DFT results

PET-OMAD-S (machine-learned potential) run on Al1 In1 Li2 Se4 (I-4, #82) finished: formation energy per atom = -0.9 eV per atom
rVV10 run on ordered W0.5Mo0.5O3 (Pm, #6), substitutional fluorine impurity at the oxygen site (site 2 of 6), +3% biaxial strain in the (001) plane (indexed on the ordered cell), 1 in 24 finished: lattice constant a = 3.992 Å, unit cell dimension b = 3.858 Å, c-axis length = 7.074 Å, average distance from the dopant site to its nearest neighbor = 2.154 Å, atomic volume change ΔΩ/Ω0 = 0.457 %
DFT-PBE run on Ba1 O6 Pb1 Sn1 Ti1 (Imm2, #44) finished: orientationally averaged electronic relative permittivity εr,∞ = 5.128, static refractive index n(0) averaged over directions = 2.265
GFN1-xTB (tight binding) run on GeCSi10 (Cm) finished: mean atomic volume = 20 Å^3/atom
AM05 run on Hf1 O4 Si1 (I-4m2, #119), substitutional aluminum impurity at the silicon site, +1% biaxial strain in the (001) plane (indexed on the ordered cell), 1 in 4 finished: total spin moment ms of the cell = 0.998 μB, maximum atom-resolved spin moment = 0.138 μB
DFT-PBEsol run on Al4 In2 N5 P1 (P3m1, #156), neutral vacant indium site (4-fold site), 36-atom supercell finished: density of electronic states g(E) within roughly 0.4 eV on either side of the Fermi level = 0.233 states/eV per atom
DFT-HSE06 run on wurtzite CdS (P63mc, #186) finished: calculated largest Eg near the Fermi energy = 2.199 eV, calculated E_gap (HOMO-LUMO) = 2.199 eV [measured: band gap = 2.4 eV (295 K)]
rev-vdW-DF2 run on (100)-oriented Ir1 Pt1 Si2 surface (Pmn21, #31), 5.3 Å thick film finished: work function Φ = 5.1 eV
DFT (LDA) run on (010)-oriented O5 Ta2 surface (Pmmn, #59), 19.5 Å thick film finished: VBM depth below vacuum = 5.8 eV
r2SCAN+rVV10 run on Mo4 S3 Se2 Te3 (Cm, #8), substitutional bismuth impurity at the tellurium site (site 3 of 3), 1/6 substitution (remark: doubtful: it includes the strain energy of another functional's geometry) finished: substitution energy E_sub = 1.3 eV
DFT (LDA) run on (001)-oriented C54 TiSi2 surface, 10.6 Å thick film finished: density of electronic states g(E) within roughly 0.2 eV on either side of the Fermi level = 0.566 states/eV per atom
rev-vdW-DF2 run on Bi1 Sb1 Sn1 Te4 (R3m, #160), freestanding sheet, layer count 1 finished: electron affinity χ = 4.5 eV
DFT-PBEsol run on Mo1 Se2, freestanding sheet finished: lattice constant a = 3.268 Å, z_max − z_min of the atomic positions = 3.326 Å
rev-vdW-DF2 run on LuTlPI (R3m), sheet, 3 layers finished: energy of cleavage = 0.3 J m⁻²
DFT-PBE run on BP, neutral B-on-P antisite in a sheet, 32-atom cell finished: VBM depth below vacuum = 5.4 eV
LDA+U run on Cd2 Mg1 Se4 Zn1 (R3m, #160), substitutional arsenic impurity at the selenium site (next to 3 Cd and 1 Mg), 25% As doping finished: calculated E_gap (HOMO-LUMO) = 0.000 eV
vdW-DF-C09 run on PbHCl (P63/mmc), neutral Cl vacancy, 24-atom cell, from the pure elements (remark: doubtful: it includes the strain energy of another functional's geometry) finished: defect formation energy = 3.6 eV
DFT-PBE run on HfTaSe3Te (Pm), neutral Se vacancy (site 5 of 6), 24-atom cell, from the pure elements (remark: doubtful: it includes the strain energy of another functional's geometry) finished: defect formation energy = 2.9 eV
PBE+D3(BJ) run on Au2 Cu1 Sn3 (P63/mcm, #193), substitutional silver impurity at the copper site, 25% Ag doping finished: density of electronic states g(E) within roughly 0.4 eV on either side of the Fermi level = 0.357 states/eV per atom
HSE06@PBE run on (11-20)-oriented ordered In0.75Al0.25P surface (P3m1, #156), 10.2 Å thick film finished: calculated VBM–CBM gap = 2.2 eV [measured: In0.75Al0.25P (alloy, P63mc): band gap = 2.05 eV (nanostructure, 300 K, cathodoluminescence)]
DFT-HSE06 run on Hf1 S2 (P63mc, #186), freestanding sheet, layer count 1 finished: electron affinity χ = 4.9 eV
WC run on (001)-oriented Cu4 S4 Ti1 surface (I-42m, #121), 20.9 Å thick film finished: calculated min. direct gap = 1.520 eV
DFT-PBEsol run on CoAg2Cu (C2/m), (010) surface, 4.0 Å film finished: work function Φ = 4.4 eV
HSE06@PBE run on (0001)-oriented ε-In2S3 surface, 11.6 Å thick film finished: VBM depth below vacuum = 7.4 eV
PET-OMat-S (machine-learned potential) run on Co3 Cu3 Sn2 (Pmm2, #25) finished: formation energy per atom = 0.1 eV per atom
DFT-r2SCAN run on cotunnite-type CaH2, neutral fluorine interstitial defect, 24-atom supercell finished: maximum host-atom displacement Δr_max = 2.762 Å
PET-MAD-S 1.6 (machine-learned potential) run on (001)-oriented Cu2 Ru1 surface (I4/mmm, #139), 5.8 Å thick film finished: surface energy γ = 1.9 J m⁻²
DFT-r2SCAN run on (11-20)-oriented La1 Y1 surface (P3m1, #156), 3.7 Å thick film (remark: doubtful: this method may have relaxed the cell to another structure than the given one) finished: surface energy γ = 1.0 J m⁻²
PBE+D3(BJ) run on Na3LiS4 (P-6m2), (11-20) surface, 8.6 Å film (remark: doubtful: it includes the strain energy of another functional's geometry) finished: surface energy γ = 0.5 J m⁻²
DFT-PBE run on (0001)-oriented 4H-Ge surface, 13.3 Å film with H-terminated surfaces finished: VBM depth below vacuum = 4.4 eV
TPSS run on diamond cubic Si (Fd-3m), Bi substituting for Si, 1 in 32 finished: substitution energy E_sub = 1.7 eV
PET-OMAD-S (machine-learned potential) run on As1 Ga2 N1 (P3m1, #156) finished: mean atomic volume = 17 Å^3/atom